compound & symmetry & lab value & functional & calculated bandgap [eV] \\
\hline
hexagonal boron nitride & #190 & BN (phase not stated): band gap 6.4 eV (300 K, indirect) & HSE & 5.29 \\
trigonal K$_2$Sr$_2$Mg$_5$Ti$_2$Sb$_6$TeO$_{30}$ & #143 & - & HSE & 4.61 \\
cubic Mn$_2$Sc$_3$AlO$_8$ & #212 & - & r2SCANh & 4.26 \\
trigonal Y$_7$Ir$_{16}$SbO$_{48}$ & #162 & - & HSE & 0.57 \\
hexagonal FePtAl & #194 & - & r²SCAN & 0.00 \\
monoclinic Y$_2$AlSiO$_5$N & #5 & - & HSE & 5.58 \\
orthorhombic Zn$_2$Pt$_2$W$_3$MoS$_{16}$ & #35 & - & DD-r2SCANH with spin-orbit coupling & 2.16 \\
monoclinic Si$_{17}$O$_6$N$_{14}$ & #4 & - & HSE & 2.21 \\
monoclinic NaSr$_5$GeSe$_5$ & #3 & - & HSE & 0.45 \\
LiZn6Mo16TcO56 & P1 & - & r²SCAN & 1.34 \\
delta-BiBO & - & BiB3O6 (C2): band gap 4.55 eV (single crystal) & HSE06+D3 & 5.50 \\
trigonal Ti$_7$O$_6$N$_3$ & #162 & - & r²SCAN & 0.00 \\
orthorhombic ZnAuF$_7$ & #74 & - & HSE & 3.19 \\
rhombohedral BaHfAs$_2$ & #166 & - & HSE & 0.00 \\
MgLuGd$_{3}$Si$_{3}$O$_{13}$ & P6$_{3}$ & - & HSE & 6.11 \\
tetragonal LiBaSr$_6$Zn$_2$Ti$_2$N$_9$ & #129 & - & HSE & 0.00 \\
triclinic Sc$_7$HfW$_{11}$SbO$_{48}$ & #1 & - & HSE & 5.52 \\
orthorhombic YRhAgSi & #63 & - & GGA-PBEsol & 0.00 \\
monoclinic SrMgB$_2$O$_5$ & #14 & - & HSE & 7.22 \\
tetragonal V$_7$Ir & #139 & - & r²SCAN & 0.00 \\
orthorhombic SrAgAsO$_4$ & #63 & - & r2SCANh & 2.85 \\
rhombohedral Sr$_7$V$_4$O$_{17}$ & #166 & - & HSE & 4.97 \\
Ag6(SO4)(SeO4)F2 & F-43m & - & HSE & 1.86 \\
antiferrodistortive STO & - & band gap 3.26 eV (perovskite, single crystal, 3 K, optical absorption) & HSE & 3.41 \\